Compound & Symmetry & Case & Theory & Result & measured \\
\hline
ordered Mg$_{0.5}$Hg$_{0.5}$S & #160 & - & PBE & conduction-band effective mass 0.09 m_0 & - \\
YbScSi$_{2}$ & #38 & - & MACE-MPA-0 (machine-learned potential) & Voigt–Reuss–Hill shear modulus 49.62 GPa; Hill-averaged Young's modulus 121.4 GPa; ν$_{VRH}$ 0.223; longitudinal wave velocity of the polycrystalline aggregate 4.978 km/s; transverse acoustic velocity v$_{T}$ in polycrystalline form 2.971 km/s; elastic-constant Debye temperature T$_{D}$ 359.2 K & - \\
ZrSiO4 & F-43m & at 1.5 GPa & MACE-MPA-0 (machine-learned potential) & cell volume per atom 23.8 A^3/atom & ZrSiO4 (I41/amd) at ambient pressure: volume 10.99 Å³/atom (diffraction) \\
InAl$_{2}$N$_{3}$ & #8 & biaxially strained by +1.6% in the (100) plane & PBE & cell volume per atom 12.5 A^3/atom & - \\